Calculated properties

We ran DD-r²SCANH on YSH in P-6m2 (+0.8% (11-20) biaxial strain) and found that its calculated band-gap energy is 2.92 eV.
When stannite-type Cu2CdSiTe4 (+2% (110) biaxial strain) is calculated with mBEEF, the calculated band-gap energy is 0.56 eV.
When Y2O2Se in P-3m1 (+1.2% (0001) biaxial strain) is calculated with EV93, the calculated band-gap energy is 2.76 eV.
We ran rev-vdW-DF2 on YAgAl in P-62m (using the YCuAl cell parameters) and found that its calculated band-gap energy is 0.00 eV.
In experiments on Cd2BaP2 (P-3m1), the band gap is 1.46 eV (powder, photoluminescence). When Cd2BaP2 in I4/mmm is calculated with DFT-PBEsol, the calculated band-gap energy is 0.00 eV.
When In2GaAlAs4 in P-4m2 (using the In2GaAlSb4 cell parameters) is calculated with r²SCAN+rVV10, the calculated band-gap energy is 0.00 eV.
We ran DFT-HSE06 on Ce2Zn2Al4SiGe in Amm2 and found that its calculated band-gap energy is 0.00 eV.
When Mg2NiN2 in C2/m (+3% (001) biaxial strain) is calculated with M06-SX (remark: doubtful), the calculated band-gap energy is 0.91 eV.
When Hf2TiRuN4 in P2/m is calculated with DFT-r2SCAN, the calculated band-gap energy is 0.00 eV.
We ran HISS on MnPtCu2 in I4/mmm and found that its calculated band-gap energy is 0.00 eV.
We ran DFT-HSE06 on SrHfNbVO8 in Cm and found that its calculated band-gap energy is 4.99 eV.
In the lab, Si0.5Ge0.5 (alloy, amorphous) shows an optical gap of 1.45 eV (film, hydrogenated a-Si,Ge:H, about 50 at.% Ge, glow discharge, Tauc plot). We ran DFT-PBEsol on wurtzite SiGe in P63mc and found that its calculated band-gap energy is 0.34 eV.
When RbK3Na2As2 in P3m1 ([11-20] axis strained uniaxially by -3%) is calculated with DFT-HSE06, the calculated band-gap energy is 0.65 eV.
When Pb2O3 in P21/c (under 16 GPa pressure) is calculated with DFT-HSE06, the calculated band-gap energy is 1.89 eV.
When LiNaAlGaS4 in I-4 is calculated with PBE0, the calculated band-gap energy is 5.10 eV.
We ran r²SCAN+SOC on TiNb2N in P4/nmm (using the HfNb2N cell parameters) and found that its calculated band-gap energy is 0.00 eV.
We ran r²SCAN+D3(BJ)-ATM on Fr3OI in P63/mmc and found that its calculated band-gap energy is 1.73 eV.
When Cd4SeTe3 in Amm2 is calculated with optB88-vdW, the calculated band-gap energy is 0.29 eV.
We ran HSEsol on Ge5S4Te in C2/m and found that its calculated band-gap energy is 0.21 eV.
We ran DFT-HSE06 on BaSrHf3S8 in Cm and found that its calculated band-gap energy is 2.60 eV.
When Ta2O5 (Amm2) at ambient pressure is measured, the band gap is 4.0 eV (powder, diffuse reflectance). When Ta2O5 in Cmmm (under 6 GPa pressure) is calculated with DFT-r2SCAN, the calculated band-gap energy is 2.74 eV.
When YBiO4 in P2/c is calculated with DD-r²SCANH+SOC, the calculated band-gap energy is 2.64 eV.
We ran DFT (LDA) on GeHfO4 in Cmmm and found that its calculated band-gap energy is 1.49 eV.
When K2NaPO4 in I-4 is calculated with DFT-HSE06, the calculated band-gap energy is 5.94 eV.
We ran B1WC on LuF3 in P-3m1 and found that its calculated band-gap energy is 8.95 eV.
We ran DFT-HSE06 on CaZnGa2Al in I-4m2 and found that its calculated band-gap energy is 0.00 eV.
When Cd4S3Se in Pmm2 is calculated with HISS, the calculated band-gap energy is 2.27 eV.
When TiRhAs in F-43m is calculated with SOGGA11, the calculated band-gap energy is 0.91 eV.
We ran WC on anti-NiAs-type RhB and found that its calculated band-gap energy is 0.00 eV.
When Sc3Os3Ge2Si in P-62m is calculated with DFT-HSE06, the calculated band-gap energy is 0.00 eV.
When CaCuTeF in P4/nmm (-0.75% (001) biaxial strain) is calculated with r²SCANh, the calculated band-gap energy is 2.78 eV.
We ran DFT-HSE06 on NaO2Cl in C2/c ([001] axis strained uniaxially by -0.5%) and found that its calculated band-gap energy is 4.28 eV.